DFT results

- Sc₂S₃ (scandium sesquisulfide) (Fddd): hybrid DFT (HSE06) theoretical maximum bandgap in the neighbourhood of the Fermi energy 1.997 eV, theoretical energy gap between occupied and unoccupied states 1.997 eV [measured: optical gap = 2.53 eV (at an unstated temperature, by diffuse reflectance, on a powder)]
- Ru₄Y₅Ca (P4/mmm), (101) surface, film 10.0 angstroms in thickness: rMS-RPBEl E_vac − E_F 3.11 eV
- Sr2Hg4In2BiSb (Cm): LDA (VWN) (remark: doubtful: it includes the strain energy of another functional's geometry) excess enthalpy over a mechanical mixture of C2/m SrHg₂InBi and C2/m SrHg₂InSb 1.045 meV per atom
- BeCdSe2 (Pna21), (010) surface, 11.9 Å film: hybrid DFT (HSE06) theoretical band gap 3.16 eV
- kesterite Cu2ZnSnSe4 (I-4), Ru substituting for Sn, 1 in 4: DFT (LDA) (remark: doubtful: it includes the strain energy of another functional's geometry) substitution energy 2.05 eV
- NaRhS2 (P-3m1), (11-20) surface, 9.0 Å film: hybrid DFT (HSE06) (remark: doubtful: it includes the strain energy of another functional's geometry) surface energy per unit area 1.09 J m⁻²
- Mg3RhAg2 (P4/mmm), (101) surface, 9.1 Å film: hybrid DFT (HSE06) theoretical band gap 0.00 eV
- ReMo₃TaS₁₀, substitutional indium impurity at the molybdenum site (InMo) (site 3 of 3) in a sheet, sublattice concentration 1/6: TASK (remark: doubtful) cell spin magnetic moment 0.333 μ_B, maximum local spin moment 0.253 μ_B